Computed values

rVV10 run on monoclinic C3H5N3O4 [Cc, no. 9] finished: average volume per atom = 9.3 Å^3/atom; vs experimental value: volume = 9.47 Å³/atom (173 K, diffraction)
vdW-DF-C09 run on YIr2Si2 [P4/nmm], +1.2% uniaxial strain along [001] finished: mean density of states in a window of roughly ±0.2 eV centred on E_F = 0.521 states/eV per atom
rev-vdW-DF2 run on hexagonal MgBrI [P6_3mc, no. 186], at 4 GPa finished: average volume per atom = 26.6 Å^3/atom
hybrid DFT (HSE06) run on orthorhombic Ba2TiO3H [Immm, no. 71] finished: E_form = -2.38 eV atom⁻¹
DFT (PBEsol) run on Li2YbLuF8 [I-4] finished: average volume per atom = 11.4 Å^3/atom
PBEsol+DMFT run on cubic TiRhCoZn [F-43m, no. 216] finished: largest lasting magnetic moment of any d shell in the paramagnetic regime = 0.088 Bohr magnetons, highest instantaneous on-site magnetic moment of the d electrons = 1.584 Bohr magnetons, mass enhancement factor = 1.252
hybrid DFT (HSE06) run on tetragonal Co2Pt4AuCu [P4mm, no. 99], +1.5% biaxial strain in the (110) plane finished: mean density of states in a window of roughly ±0.2 eV centred on E_F = 0.363 states/eV per atom, spin polarisation of the electronic states near the Fermi level = -28.36 %, highest spin magnetic moment among all atomic sites = 2.431 Bohr magnetons
PET-OMat-S (machine-learned potential) run on Mg4SSe2Te [C222] finished: E_form = -1.18 eV atom⁻¹
hybrid DFT (HSE06) run on tetragonal Rb3TcO4 [I-42m, no. 121], +2% uniaxial strain along [100] finished: average volume per atom = 21.7 Å^3/atom
PET-OMat-S (machine-learned potential) run on rhombohedral HgInPSe [R3m, no. 160] finished: average volume per atom = 28.4 Å^3/atom
DFT (PBEsol) run on hexagonal Mn5Pt [P-62m, no. 189], on the lattice of Mn5Ni finished: incompressibility = 436 GPa
rev-vdW-DF2 run on trigonal WMo3Se3Te5 [P3m1, no. 156], -1.5% biaxial strain in the (0001) plane finished: strain component in the direction normal to (0001) = 0.741 %
HSE06@PBE run on cubic NaSrHfNbO6 [F-43m, no. 216] finished: calculated E_gap = 4.42 eV
PET-MAD-S 1.6 (machine-learned potential) run on tetragonal FrRb2VTe4 [I-42m, no. 121] (remark: without LO-TO splitting) finished: top zone-centre optical mode = 309 cm-1
HLE17 run on trigonal RuTi2O6 [P312, no. 149] finished: mean density of states in a window of roughly ±0.2 eV centred on E_F = 0.311 states/eV per atom, spin polarisation of the electronic states near the Fermi level = -100 %, highest spin magnetic moment among all atomic sites = 1.400 Bohr magnetons
PET-OMAD-S (machine-learned potential) run on orthorhombic PtRhNiAl3 [Cmmm, no. 65] finished: configurational energy (I4/mmm ordering taken as zero) = 4.822 meV per atom